DFT results

When La7Ni3 (space group P63mc) is calculated with WC, the average DOS within approximately ±0.4 eV of the Fermi level is 1.165 states/eV per atom.
We ran DFT (PBE) on Co7GeSi (space group P3m1) and found that its magnetic moment per atom is 0.98 μ_B/atom.
When WSiC2 (space group P-4m2) is calculated with PET-MAD-S 1.6 (machine-learned potential), the min. optical phonon freq. at Γ (imag. as negative) is 205.3 cm^-1.
We ran DFT (PBEsol) on PbSnO3 (space group R3m) and found that its calculated VBM–CBM gap is 0.74 eV. When PbSnO3 (Fd-3m) is measured, the band gap is 2.8 eV (powder, UV-vis diffuse reflectance).
When a two-dimensional (2D) nanosheet of ordered HfS0.5SeTe0.5 (+0.8% in-plane biaxial strain) is calculated with MACE-MPA-0 (machine-learned potential), the strain energy is 1.137 meV atom⁻¹ and the mean in-plane 2D stress (positive = tensile) is 0.533 N/m.
We ran DFT (PBE) on Sr2V2Ir4Ge3 (space group Cmcm) and found that its mean atomic volume is 20.3 Å³/atom.
When a two-dimensional (2D) nanosheet of Zr2WTiSe8 is calculated with hybrid DFT (HSE06), the calculated VBM–CBM gap is 0.00 eV.
We ran DFT (PBE) on ZnGeN2 (space group P3m1) (+2.4% axial strain in the [11-20] direction) and found that its mean atomic volume is 12.1 Å³/atom. Experimentally, unstrained ZnGeN2 (Pna21) has a volume of 11.40 Å³/atom (diffraction).
When ordered InP0.5As0.5 (space group P-4m2) is calculated with DFT (PBEsol), the K_0 is 61 GPa.
When Zr10Al3Sn3 (space group P-62m) is calculated with DFT (PBEsol), the average DOS within approximately ±0.4 eV of the Fermi level is 0.723 states/eV per atom.
We ran MACE-MPA-0 (machine-learned potential) on SnSi5C6 (space group P3m1) (remark: without LO-TO splitting) and found that its highest optical phonon frequency at Γ is 842 cm^-1.
When NiSb (space group F-43m) is calculated with DFT (PBEsol), the average DOS within approximately ±0.2 eV of the Fermi level is 0.805 states/eV per atom, the average electron speed at the Fermi level is 7.012 10⁵ m/s and the energy difference ΔE with respect to the P63/mmc phase is 547.2 meV atom⁻¹.
We ran DFT (LDA) on Ag5NiSn2 (space group Pmm2) (-1% axial strain in the [100] direction) and found that its average DOS within approximately ±0.2 eV of the Fermi level is 0.321 states/eV per atom and its uniaxial stress (+ tensile, − compressive) is -1.242 GPa.
When ordered InSe0.5S0.5 (space group R3m) is calculated with MACE-MPA-0+D3(BJ) (machine-learned potential), the min. optical phonon freq. at Γ (imag. as negative) is 50.20 cm^-1.
When ordered Ge1.5Si1.5N4 (space group P3) (biaxial ε_∥ = +2%, (11-20) plane) is calculated with DFT (PBEsol), the m_h* (harmonic average over directions) is 1.486 mₑ and the average of the two in-plane principal stresses (tension taken as positive) is 7.530 GPa.
We ran DFT (PBEsol) on LaFeO3 (space group Imma) and found that its average DOS within approximately ±0.2 eV of the Fermi level is 0.546 states/eV per atom, its spin polarisation near the Fermi level is -64.42 %, its max. atomic spin moment m_s is 2.551 μ_B and its energy difference ΔE with respect to the Pm-3m phase is -13.90 meV atom⁻¹. When LaFeO3 (orthorhombic perovskite, Pnma) is measured, the ordered moment is 4.6 μB (for Fe).
When orthorhombic Cu3AsS4 (+1.6% (001) biaxial strain, out-of-plane dimension fixed) is calculated with DFT (PBE), the strain energy is 4.583 meV atom⁻¹ and the average of the two in-plane principal stresses (tension taken as positive) is 2.531 GPa.
We ran DFT (PBEsol) on Ta2Nb2V3N7 (space group C2/m) (biaxial ε_∥ = +2.4%, (001) plane) and found that its average DOS within approximately ±0.4 eV of the Fermi level is 0.612 states/eV per atom, its strain energy is 12.33 meV atom⁻¹ and its average of the two in-plane principal stresses (tension taken as positive) is 8.021 GPa.
We ran rev-vdW-DF2 on HgGeS2 (space group P-6m2) (remark: doubtful: the cell's symmetry or starting geometry may have kept it from a lower structure) and found that its mean atomic volume is 27.5 Å³/atom.
We ran DFT (PBEsol) on In2B2P3As (space group Pmm2) and found that its d_max from In to its first coordination shell is 2.559 angstrom.
When CdZnGeO4 (space group Pmma) is calculated with DFT (PBE), the mean atomic volume is 12.2 Å³/atom.
When Sr2CaGa3Sn3H3 (space group R3) is calculated with HSE03, the calculated minimum vertical band gap is 1.217 eV.
We ran SevenNet-0 (machine-learned potential) on LaIn2SiGe (space group I4mm) and found that its mean atomic volume is 24.7 Å³/atom.
We ran r2SCAN+D3(BJ) on ordered Hg0.25Zn0.75S0.5Se0.5 (space group P3m1) (remark: without LO-TO splitting) and found that its highest optical phonon frequency at Γ is 334 cm^-1.
When HfSnS2Se2 (space group Pm) (+1% axial strain in the [001] direction) is calculated with PET-OMAD-S+D3(BJ) (machine-learned potential), the mean atomic volume is 22.3 Å³/atom.
We ran DFT (PBEsol) on KYPdO3 (space group Imm2) (lattice parameters set to KYCuO3 values) and found that its average distance from each atom to its closest neighbor is 2.065 angstrom and its average distance from the Pd site to its 4 nearest neighbors is 1.991 angstrom.
We ran DFT (PBEsol) on a two-dimensional (2D) nanosheet of MoTe2 (-0.5% in-plane biaxial strain) and found that its average distance from each atom to its closest neighbor is 2.697 angstrom, its z_max − z_min of the atomic positions is 3.619 angstrom, its smallest first-neighbour distance of tellurium is 2.697 angstrom and its d_max from Te to its first coordination shell is 2.697 angstrom.
When TiNbVN3 (space group P3m1) (biaxial ε_∥ = +0.8%, (11-20) plane) is calculated with DFT (PBE), the unit-cell edge length a is 2.890 angstrom, the unit-cell parameter c is 8.289 angstrom, the ρ_calc is 6.515 g cm⁻³, the average distance from each atom to its closest neighbor is 2.139 angstrom, the smallest first-neighbour distance of titanium is 2.165 angstrom and the d_max from Ti to its first coordination shell is 2.174 angstrom.
We ran DFT (LDA) on Sn2ZrS6 (space group P-3m1) and found that its mean atomic volume is 21.5 Å³/atom.
When NbMo2ReS8 (space group P-6m2) (biaxial ε_∥ = -2.25%, (0001) plane) is calculated with DFT (LDA), the average DOS within approximately ±0.4 eV of the Fermi level is 0.411 states/eV per atom and the max. atomic spin moment m_s is 0.000 μ_B.
When WMoO6 (space group P4mm) (+1% biaxial strain in the (001) plane) is calculated with SCAN, the calculated VBM–CBM gap is 0.48 eV.
When ordered Li2HgSi0.5Ge0.5O4 (space group Pm) is calculated with DFT (PBE) (remark: doubtful: it includes the strain energy of another functional's geometry), the formation enthalpy is -1.75 eV per atom.